We ran DFT (PBEsol) on ordered Sn0.25Ge0.75O2 (Immm, no. 71) and found that its volume per atom is 10.1 Å3/atom. We ran DFT-LDA on La2PtNiB2N2 (P-4m2, no. 115) and found that its volume per atom is 13.1 Å3/atom. When Ge2SiC (P-4m2, no. 115) (12 GPa) is calculated with r2SCAN meta-GGA, the volume per atom is 15.0 Å3/atom. When InBN2 (P-4m2, no. 115) (ε_biax = -0.75% in the (110) plane) is calculated with r2SCAN meta-GGA, the volume per atom is 10.0 Å3/atom. We ran PET-MAD-S 1.6+D3(BJ) (machine-learned potential) on AlBAs2 (R3m, no. 160) (ε_biax = -1% in the (0001) plane) and found that its volume per atom is 17.7 Å3/atom. When CaMg2Bi2 (P-3m1, no. 164) (ε_biax = +1.5% in the (0001) plane) is calculated with r2SCAN meta-GGA, the volume per atom is 30.7 Å3/atom. Experimentally, unstrained CaMg2Bi2 (P-3m1) has a volume of 29.57 Å³/atom (173 K, diffraction). We ran DFT (PBEsol) on ordered HgS0.75Se0.25 (Pmn2_1, no. 31) and found that its volume per atom is 26.2 Å3/atom. When B19 MoPt (+1% [001] uniaxial strain) is calculated with r2SCAN meta-GGA, the volume per atom is 15.2 Å3/atom. We ran HSE06 hybrid DFT on In3BP2Sb2 (Cm, no. 8) and found that its volume per atom is 25.6 Å3/atom. We ran r2SCAN meta-GGA on Cd5ZnTe6 (P3m1, no. 156) and found that its volume per atom is 34.1 Å3/atom. We ran HSE06 hybrid DFT on ZrNbV4 (F-43m, no. 216) (+0.5% [111] uniaxial strain) and found that its volume per atom is 15.4 Å3/atom. When TaNS (R-3m, no. 166) is calculated with optPBE-vdW, the volume per atom is 16.1 Å3/atom. When Zr2TiS2Se4 (C2/m, no. 12) is calculated with rVV10, the volume per atom is 24.0 Å3/atom. When Ba2MgSeO6 (Fm-3m) is calculated with r2SCAN meta-GGA, the volume per atom is 12.6 Å3/atom. We ran DFT (PBEsol) on AlB4P5 (R3m, no. 160) and found that its volume per atom is 13.0 Å3/atom. We ran DFT-LDA on VIrSb (F-43m) (at 2.5 GPa) and found that its volume per atom is 17.7 Å3/atom. We ran r2SCAN meta-GGA on ordered CaAl0.5Ga0.5TaO5 (C2, no. 5) and found that its volume per atom is 12.8 Å3/atom. When MgScTiCSn (Pmmm) (+2.25% uniaxial strain along [010]) is calculated with r2SCAN+rVV10, the volume per atom is 17.0 Å3/atom. When SrMn2As2 (P-3m1, no. 164) is calculated with r2SCAN meta-GGA (remark: not the ground state; doubtful: it relaxed to a cell whose proportions differ from the given one's by over 8%), the volume per atom is 24.2 Å3/atom. When Sr3Al2SnGe (Imm2, no. 44) is calculated with SevenNet-l3i5 (machine-learned potential), the volume per atom is 30.4 Å3/atom. When ordered Cd0.5Hg0.5Se0.25Te0.75 (P3m1, no. 156) is calculated with DFT (PBEsol), the volume per atom is 32.9 Å3/atom. When Mg3NBi (Pm-3m) is calculated with r2SCAN meta-GGA, the volume per atom is 16.9 Å3/atom. When Si2GeC (Cm, no. 8) is calculated with LAK, the volume per atom is 13.7 Å3/atom. We ran DFT-LDA on ordered Mg0.25Zn0.75Se0.5Te0.5 (P3m1, no. 156) (ε_biax = -1.2% in the (0001) plane) and found that its volume per atom is 24.9 Å3/atom.